Ca2VN3 (C2/c): calculated and measured properties

### Volume
| source | value | notes |
|---|---|---|
| PET-OMAD-S (machine-learned potential) | 13.68 Å³/atom | calculated |
| r2SCAN meta-GGA | 13.97 Å³/atom | calculated |
| GGA-PBEsol | 13.69 Å³/atom | calculated |
| r2SCAN+rVV10 | 13.82 Å³/atom | calculated |
| CHGNet 0.3.0 (machine-learned potential) | 14.26 Å³/atom | calculated |
| MACE-MPA-0 (machine-learned potential) | 14.18 Å³/atom | calculated |
| measured | 14.09 Å³/atom | 293 K, diffraction |